DFT results

formula, symmetry, case, method, result, expt.
Tl3Fe3O2Cl8, Fmm2, -, r2SCAN+U+rVV10, density ρ 4.47 g/cc; energy above the lowest-energy combination of other phases 69 meV/atom, -
PrCuOSe, P4/nmm, -, PBE, enthalpy of formation -1.88 eV atom⁻¹, -
Zr5Nb9C4, P4mm, -, r2SCAN, cell volume per atom 16.3 Å³/atom, -
CuV2O6, P-1, element: Li, r2SCAN, average binding energy E_b of Li in the voids of the host lattice 3.11 eV atom⁻¹; average Li insertion potential vs. Li metal 3.11 V; ΔV/V_0 on Li insertion 6.4 %; lithium uptake in atoms per formula unit 1; decomposition energy after filling with lithium (negative if stable) 7 meV/atom, -
Zr2Ni9Pt, P-4m2, -, r2SCAN, density ρ 10.03 g/cc; cohesive energy (E_coh) 5.32 eV atom⁻¹; DOS at the Fermi level 0.65 per eV per atom, -
Mg4Sb2S, I-4m2, -, r2SCAN, enthalpy of formation -0.77 eV atom⁻¹, -
CsYbCl3, Imma, -, PBE, density ρ 4.17 g/cc; energy above the lowest-energy combination of other phases -15 meV/atom; cohesive energy (E_coh) 3.58 eV atom⁻¹, -
InSnCl5, P21, -, HSEsol, cell volume per atom 30.9 Å³/atom, -
Cu2Mn2O5, C2/m, -, r2SCAN, density ρ 4.36 g/cc; energy above the lowest-energy combination of other phases 54 meV/atom; cohesive energy (E_coh) 4.63 eV atom⁻¹; DOS at the Fermi level 0.17 per eV per atom, -
U3PtP3, R3m, -, r2SCAN, density ρ 10.97 g/cc; energy above the lowest-energy combination of other phases 33 meV/atom; cohesive energy (E_coh) 5.83 eV atom⁻¹; DOS at the Fermi level 0.87 per eV per atom, -
MoSi3N4F4, P-3, -, r2SCAN+rVV10, enthalpy of formation -2.09 eV atom⁻¹, -
LiFe2Cl6, Fdd2, -, r2SCAN+rVV10, cell volume per atom 20.7 Å³/atom, -
GaSbO4, P21/c, -, HSE06, calculated E_gap 3.10 eV, -
Li2HfTeO6, R3, -, "PBEsol, at 300 K with vibrations", atomic volume at 300 K with phonon contributions (PBEsol) 10.80 Å³/atom, -
Th2PaO6, I4/mmm, -, r2SCAN, enthalpy of formation -4.06 eV atom⁻¹, -
edgarite (FeNb3S6), -, -, PBE, enthalpy of formation -1.05 eV atom⁻¹, -
TlLuF4, I4/mcm, -, HSE06, calculated E_gap 4.02 eV, -
Na2CrO3, C2/m, -, r2SCAN+U, maximum atomic magnetic moment μ_max 1.72 μB; magnetic polarization J 0.00 T; energy change from FM to the most stable non-FM ordering -6 meV per magnetic atom, -
Ca2EuNbO6, R3, -, r2SCAN, magnetic moment 0.60 μB per atom, -
TlSr2VO6, P21/c, -, r2SCAN, ion-clamped dielectric constant (r²SCAN) 6.39, -
TlSe-type TlInSe2, -, -, PBE, magnetic moment 0.00 μB per atom, -
AgAsSe2, P21/c, -, r2SCAN, density ρ 5.69 g/cc; cohesive energy (E_coh) 2.83 eV atom⁻¹, -
LiGaH4, Cmcm, -, r2SCAN, enthalpy of formation -0.15 eV atom⁻¹, -
Ta3PoI7, P3m1, -, r2SCAN+rVV10, calculated E_gap 0.58 eV, -
Sr14Al8Ge3, R-3, -, r2SCAN, cell volume per atom 33.2 Å³/atom, volume = 33.15 Å³/atom (diffraction)
Cs3FeAuO4, C2/c, -, r2SCAN, magnetic moment 0.00 μB per atom, -
Fe4VO8, C2/m, -, r2SCAN+U, magnetic moment 0.08 μB per atom, -
NaV2F5, Imm2, -, r2SCAN+U, transport spin polarization for the optimal current direction 0.0 %; maximum altermagnetic splitting ΔE_max 0.00 eV; average AM spin splitting 0.000 eV; E(lowest non-altermagnetic order) − E(lowest altermagnetic order) -6.8 meV per magnetic atom, -
Cs2LiInSb2, Ibam, -, PBE, enthalpy of formation -0.51 eV atom⁻¹, -
Ba2PbTiO6, P4/mmm, -, HSE06, calculated smallest direct gap 1.66 eV; density ρ 7.38 g/cc, -
Zr3Os, I222, -, r2SCAN, calculated E_gap 0.00 eV, -
BiCd3I3, R3m, -, r2SCAN+rVV10, magnetic moment 0.00 μB per atom, -